Calculated properties

(111)-oriented antifluorite dipotassium telluride surface, thickness t = 9.5 Å | HSE06@PBE | EA 1.30 eV
CdZnMg5Se7 in Imm2, no. 44 | PET-OMat-S (machine-learned potential) | highest Γ-point phonon frequency of the simulation cell 276.3 cm^-1 | ΔH_mix relative to Mg5Zn2Se7 (Immm) and Mg5Cd2Se7 (Immm) -0.314 meV/atom
(100)-oriented anti-K2NiF4-type Bi2Ca4O surface, thickness t = 9.4 Å | DFT-r2SCAN | EA 2.65 eV
Fe3Ge in Pm-3m, (111) surface, 6.3 Å film | DFT (LDA) (remark: doubtful: it includes the strain energy of another functional's geometry) | γ_surf 2.07 J m-2
MoZrS4 in P-6m2, no. 187, As_S center (next to 3 Zr), 1 of 16 replaced | PET-MAD-S 1.6 (machine-learned potential) (remark: doubtful: it includes the strain energy of another functional's geometry) | substitution energy E_sub 2.77 eV
(100)-oriented Nb2CN surface in C2/m, no. 12, thickness t = 6.7 Å | RPBE (remark: doubtful: it includes the strain energy of another functional's geometry) | γ_surf 1.27 J m-2
MgNaBO3 in C2/c, no. 15 | PBE0@PBE | theoretical largest Eg near the Fermi energy 6.485 eV | theoretical E_LUMO − E_HOMO 6.485 eV
AlAuTe2 in R3m, no. 160 | DFT-PBEsol | density of electronic states g(E) within roughly 0.2 eV on either side of the Fermi level 0.206 states/eV per atom | Fermi velocity averaged over the Fermi surface 3.813 10⁵ m/s
Mo2AlC MAX phase in P63/mmc, neutral Al vacancy, 32-atom cell, from the pure elements | MACE-MPA-0 (machine-learned potential) | defect formation enthalpy ΔHf 2.41 eV
calcite LuBO3, Zn substituting for B, 16.7% Zn | DFT-PBEsol | largest local magnetic moment (spin contribution) 0.153 μB
(11-20)-oriented magnesium silicon nitride surface in P3m1, no. 156, thickness t = 6.2 Å | DFT-PBEsol | IP 4.98 eV
TaSTe in R3m, sheet, 1 layer | DFT-r2SCAN (remark: doubtful) | work function 4.15 eV
HfZrO4 in Pc, (010) surface, 15.1 Å film | DFT-PBEsol | theoretical smallest valence-to-conduction band gap at the same k-point 3.569 eV
(001)-oriented anti-rutile dititanium nitride surface, thickness t = 4.6 Å | RPBE | density of electronic states g(E) within roughly 0.2 eV on either side of the Fermi level 1.084 states/eV per atom
Mo3SeS5, Br_S center (site 1 of 3) in a sheet, x_Br = 20% | DFT-PBE (remark: doubtful) | work function 3.87 eV
platinum disulphide in P-3m1, no. 164 | r²SCAN+rVV10 (remark: doubtful: it relaxed to a cell whose proportions differ from the given one's by over 8%) | directionally averaged hole effective mass (harmonic mean) 1.230 m_0
6R-TaSe2 in R3m, sheet, 4 layers | DFT-PBE | theoretical band-gap energy 0.00 eV; vs observed: bulk TaSe2 (2H, P63/mmc): band gap 0 eV (a metal, no gap)
ordered Cd0.5Zn0.5O in R3m, no. 160, F_O center (next to 3 Cd and 1 Zn), 1 of 14 replaced | DFT-PBEsol (remark: doubtful: it includes the strain energy of another functional's geometry) | substitution energy E_sub -1.01 eV
MgCdS2 in P3m1, (11-20) surface, 12.2 Å film | HSE06@PBE | IP 6.90 eV
ordered Ge0.5Si0.5O2 in C222_1, no. 20, V_Si^{×} center, 24-atom simulation cell | DFT-PBEsol | net magnetic moment of the simulation cell (spin only) 4 μB | largest local magnetic moment (spin contribution) 0.797 μB
(110)-oriented zinc tin antimonide surface in I-42d, no. 122, thickness t = 4.4 Å | SCAN | EA 4.40 eV
Zr2HfGeSi2N8 in Pm, no. 6 | PET-OMat-S+D3(BJ) (machine-learned potential) (remark: doubtful: the cell and its end members may not have kept one structure) | ΔH_mix relative to HfGe3Si2N8 (Pm) and HfZr3Si2N8 (Pm) 10.28 meV/atom
tetragonal lanthanum oxide fluoride, V_F^{×} center, 24-atom simulation cell | DFT-PBEsol | theoretical largest Eg near the Fermi energy 3.020 eV | theoretical E_LUMO − E_HOMO 0.668 eV
(001)-oriented monoclinic hafnium(IV) oxide surface, thickness t = 10.3 Å | DFT-PBE | EA 3.45 eV; vs observed: HfO2 (phase not stated): electron affinity 2.5 eV
Ti2HfN3 in I4/mmm, no. 139 | MACE-MPA-0 (machine-learned potential) | frequency of the lowest Γ-point optical mode (negative values denote imaginary frequencies) 134.2 cm^-1
Sn2Ag3Au3 in P-6m2, no. 187 | DFT-r2SCAN (remark: doubtful) | density of electronic states g(E) within roughly 0.4 eV on either side of the Fermi level 0.254 states/eV per atom
(11-20)-oriented anti-CdCl2-type dicesium oxide surface, thickness t = 6.2 Å | HSE06@PBE | theoretical smallest valence-to-conduction band gap at the same k-point 2.069 eV; vs observed: bulk Cs2O (R-3m): smallest direct gap 2.2 eV (powder, 4.2 K, optical absorption)
SrCu2O3 in Pmmn, Y substituting for Sr, 1 in 8 | DFT-r2SCAN | density of electronic states g(E) within roughly 0.4 eV on either side of the Fermi level 0.308 states/eV per atom
ordered Sn0.75Si0.25 in P-4m2, no. 115 | DFT-PBEsol | density 6.616 g/cm^3 | avg. NN distance rNN 2.876 angstrom | lattice parameter a 5.591 angstrom | c 3.085 angstrom | mean nearest-neighbour (NN) distance of tin for a coordination number of 6 2.985 angstrom | mean nearest-neighbour (NN) distance of silicon for a coordination number of 6 2.922 angstrom
Fe2VTi in P4/mmm, no. 123 | DFT-PBEsol | average volume per atom 12.0 A^3/atom
ScAlO3 in R3c | DFT-PBE | ΔEf -3.21 eV atom⁻¹
aluminium diboride, slab model of the (10-11) surface, ~12 Å thick, outermost Al replaced by Zr | DFT-PBEsol | avg. NN distance rNN 1.909 angstrom | height difference Δz between the highest and lowest atoms 10.58 angstrom | substituent–host nearest-neighbor distance in the film 2.313 angstrom